Formula	Space group	Method	Remark	Result	experiment
triclinic KSbSe2	P-1	HSE	it relaxed far from the starting structure	theoretical band gap 1.9 eV	-
monoclinic Li2MoO6Te	P21/c	HSE	-	theoretical least direct gap 4.36 eV	-
seligmannite AsCuPbS3	-	SCAN	-	energy of formation -0.4 eV/atom	-
chalcopyrite AgFeSe2	I-42d	r²SCAN+D3	-	spin moment of Fe 3.42 μB	-
monoclinic LiN3 (lithium azide)	C2/m	r²SCAN+D4, Reuss's bound, as under hydrostatic pressure	-	bulk modulus 37 GPa	bulk modulus = 19.1 GPa (equation of state)
hexagonal dinickel phosphide	-	HSE06+D3	-	net moment 0.0 μB/atom	-
CaSnO3	Pnma	r²SCAN	-	energy of formation -2.5 eV/atom	-
γ'-MoC	P63/mmc	rVV10	-	elastic constant C33 440 GPa; elastic constant C44 142 GPa; elastic constant C66 168 GPa	-
monoclinic O11Pr2Te4	C2/c	BEEF-vdW	4f levels left out	theoretical band gap 3.4 eV	-
monoclinic NiPS3 (nickel thiophosphate)	C2/m	vdW-DF-cx	-	lattice constant a 5.755 Å; lattice constant b 9.972 Å; lattice constant c 6.464 Å; cell angle β 106.74 degrees	a = 5.816, b = 10.074, c = 6.621 Å (monoclinic layered, single crystal, 293 K, single-crystal XRD, on the paper's own axes)
hexagonal lutetium cobalt boride LuCo3B2	P6/mmm	BLYP	-	spin moment of Co 0.00 μB	-
wurtzite beryllia	-	r²SCAN+D3	-	theoretical least direct gap 8.67 eV	band gap = 10.6 eV (wurtzite)
matlockite-type lead bromofluoride	-	MS2	-	bulk modulus 37 GPa	-
stolzite (lead(II) tungstate)	-	RPBE	-	elastic constant C33 70.2 GPa; elastic constant C44 15.3 GPa; elastic constant C66 24.5 GPa	-
cubic KH (potassium hydride)	Fm-3m	BEEF-vdW	-	volume 24 Å³/atom	volume = 23.15 Å³/atom (diffraction)
orthorhombic strontium bismuth niobate	-	BLYP	without LO-TO splitting	top optical phonon 819 cm-1	-
o-FeLuO3	-	PBE0	-	theoretical band gap 4.5 eV	optical gap = 2.06 eV (taking the gap as direct, at an unstated temperature, from a Tauc plot of absorbance, on a powder)
B2 cesium iodide	-	HSE06, corrected for spin-orbit coupling	-	theoretical least direct gap 4.46 eV	band gap = 6.4 eV (host lattice of activated phosphor)
BaV6O11	P63/mmc	vdW-DF2	-	lattice constant a 5.938 Å; lattice constant c 13.552 Å	-
Ni2TaAl	Fm-3m	vdW-DF2	-	lattice constant a 6.093 Å	a = 5.96 Å
Heusler Co2MnSi	Fm-3m	vdW-DF3-opt2	-	net moment 1.2 μB/atom	saturation moment per atom = 1.25 μB (L2_1 Heusler)
MgIn2S4	Imma	DFT-LDA	-	bulk modulus 77 GPa	-
orthorhombic lanthanum orthoferrite	Pnma	RPBE	-	lattice constant a 5.726 Å; lattice constant b 7.964 Å; lattice constant c 5.601 Å	a = 5.565, b = 7.855, c = 5.556 Å (orthorhombic perovskite, Pnma setting, powder X-ray diffraction, on the paper's own axes)
tetragonal Nb-Ga compound Nb5Ga3	I4/mcm	OFR2	-	energy of formation -0.4 eV/atom	formation enthalpy = -212 kJ/mol (powder, high-temperature direct synthesis calorimetry)
cotunnite-type CaH2	Pnma	AM05	-	volume 12 Å³/atom	volume = 11.98 Å³/atom (diffraction)
monoclinic Bi2Cl8Hg3S2	C2/m	HSE	-	lattice constant a 13.129 Å; lattice constant b 7.547 Å; lattice constant c 9.481 Å; cell angle β 116.62 degrees	a = 12.938, b = 7.383, c = 9.261 Å (on the paper's own axes)
orthorhombic caesium sulphate	-	HSEsol	-	volume 20 Å³/atom	volume = 20.00 Å³/atom (diffraction)
cubic BaTiO3	Pm-3m	RPBE	-	isotropic shear modulus 98.6 GPa; isotropic Young's modulus 242 GPa; isotropic Poisson's ratio 0.229; elastic constant C11 255 GPa; elastic constant C12 95.8 GPa; elastic constant C13 95.8 GPa	Young's modulus = 120 GPa (cubic, ceramic, above Tc), C11 = 214 GPa (cubic), C12 = 140 GPa (cubic); BaTiO3 (P4mm): shear modulus = 38 GPa (ceramic, 298 K, about 99% dense, ultrasonic), Poisson's ratio = 0.34 (ceramic, 298 K, about 99% dense, ultrasonic)
orthorhombic AsS4Tl3	Pnma	GGA-PBE	-	volume 30 Å³/atom	volume = 27.39 Å³/atom (diffraction)
rock-salt dysprosium arsenide	-	revPBE+D3	-	energy of formation -1.6 eV/atom	formation enthalpy = -78.1 kcal/mol (NaCl structure)
Pb2O3	P21/c	AM05	-	lattice constant a 7.603 Å; lattice constant b 5.683 Å; lattice constant c 7.870 Å; cell angle β 112.77 degrees	-
PbCl2-type tin(II) chloride	-	HSE06+D3	-	theoretical band gap 3.9 eV	band gap = 3.9 eV (300 K, diffuse reflectance)